r2SCAN meta-GGA run on half-Heusler NbIrGe (F-43m), temperature: 300 finished: lattice contribution to the thermal conductivity at 300 K, maximized over direction (Boltzmann equation, r2SCAN functional) = 32.38 W/(m·K), direction-averaged phonon thermal conductivity of the isotopically pure crystal at 300 K from the Boltzmann transport equation with r2SCAN = 34.24 W/(m·K), fractional four-phonon contribution to the inverse lifetime of heat-carrying phonons at 300 K from Boltzmann transport theory at the r2SCAN level = 3.7 %, cutoff MFP giving half of the total lattice thermal conductivity at 300 K by the BTE with the r2SCAN meta-GGA = 66.5 nm, r2SCAN phonon thermal conductivity in the a direction at 300 K from Boltzmann transport theory = 32.38 W/(m·K), κph(300 K) parallel to b from the Peierls–Boltzmann equation at the r²SCAN level = 32.38 W/(m·K)
r2SCAN meta-GGA run on zirconium titanate (ZrTiO4) (P2/c) finished: B0 = 203 GPa [measured: ZrTiO4 (columbite-type (alpha-PbO2), disordered cations, Pbcn): bulk modulus = 144 GPa (ceramic, 300 K, high-pressure x-ray diffraction)]
r2SCAN meta-GGA run on α-gallium nitride, temperature: 300 finished: lattice contribution to the thermal conductivity at 300 K, maximized over direction (Boltzmann equation, r2SCAN functional) = 232.21 W/(m·K), direction-averaged phonon thermal conductivity of the isotopically pure crystal at 300 K from the Boltzmann transport equation with r2SCAN = 314.34 W/(m·K), fractional four-phonon contribution to the inverse lifetime of heat-carrying phonons at 300 K from Boltzmann transport theory at the r2SCAN level = 6.0 %, cutoff MFP giving half of the total lattice thermal conductivity at 300 K by the BTE with the r2SCAN meta-GGA = 357.8 nm, r2SCAN phonon thermal conductivity in the a direction at 300 K from Boltzmann transport theory = 229.73 W/(m·K), κph(300 K) parallel to b from the Peierls–Boltzmann equation at the r²SCAN level = 229.73 W/(m·K) [measured: thermal conductivity = 2 W/(cm K) (single crystal, 1e+18 carriers per cm³, in the basal plane, 298 K, n-type, laser flash)]
r²SCANh run on NaTiOF3 (Ama2) finished: calculated band gap Eg = 4.96 eV
r2SCAN meta-GGA run on NiBeSi (P42/mmc) finished: enthalpy of formation = -0.21 eV atom⁻¹
r²SCAN+rVV10 run on SrHgSiS4 (Pnn2) finished: maximum longitudinal piezoelectric constant e33 = 0.19 C/m², maximum longitudinal piezoelectric strain coefficient = 4.0 pC/N, highest longitudinal piezoelectric g constant = 29.7 mV m/N, maximum shear piezoelectric coefficient = 8.3 pC/N, dh = 0.6 pC/N, maximum thickness-mode coupling k_t² for longitudinal bulk acoustic waves = 0.4 %
r2SCAN meta-GGA run on Cu3Al (I4/mmm) finished: B0 = 152 GPa
r2SCAN meta-GGA run on LiBiS2 (R-3m) finished: high-frequency dielectric constant ε∞ = 8.66, lowest zone-center optical phonon frequency = 56 cm^-1, max. Gamma-point phonon frequency (incl. LO/TO splitting) = 332 cm^-1, average polar-mode frequency ⟨ω⟩ = 57 cm^-1
r2SCAN meta-GGA run on BeHfO3(11-23) (R-3c) finished: surface energy σ = 1.44 J/m2
r²SCAN's bands fitted to HSE06's (with spin-orbit coupling) run on CuAuGa2Te4 (Pc), temperature: 900, bands: hse06, carriers: holes, doping: 19 finished: input bandgap (HSE06+SOC) = 0.71 eV
DD-r²SCANH with spin-orbit coupling run on skutterudite Sn3Ir2S3 finished: lowest direct band-to-band transition energy minus band gap in DD-r2SCANH = 0.07 eV
r²SCAN+rVV10 run on BiInS2 (Cmcm) finished: calculated band gap Eg = 0.00 eV
HSE06 with independent particles, at long wavelengths run on Fe2CoAs2P4 (P-1), wavelength: 248 finished: zero-frequency IPA birefringence from the HSE06 band structure = 0.025
r2SCAN meta-GGA run on CaTiTaVCo2RuSb4 (R3m) finished: net spin moment = 0.00 Bohr magnetons per atom
r2SCAN meta-GGA run on Na3CaB6C6 (P312) finished: net spin moment = 0.00 Bohr magnetons per atom
HSE06 hybrid DFT run on anatase-type zirconia finished: calculated band gap Eg = 5.55 eV [measured: ZrO2 (phase not stated): band gap = 5.8 eV (gate oxide)]